Computed values

DFT-PBEsol predicts that TiGa₂ (P6/mmm, No. 191) has a formation energy per atom of -0.34 eV per atom.
DFT-PBEsol predicts that C54 titanium disilicide (Fddd, No. 70) has a Debye temperature (elastic) of 735.0 K. In experiments on it, the Debye temperature is 662 K (single crystal, calorimetric, T^3 term of the specific heat).
DFT-PBEsol gives TaTiMo (I4mm) a volume of 16.3 Å³ per atom.
DFT-PBEsol predicts that Pb2SnS3 (I4/mmm) has a c44 of 18.94 GPa, a ν (Hill average) of 0.269, a polycrystalline longitudinal sound velocity of 3.848 km s⁻¹, an aggregate shear-wave velocity V_S of 2.162 km s⁻¹ and a Debye temperature (elastic) of 245.0 K.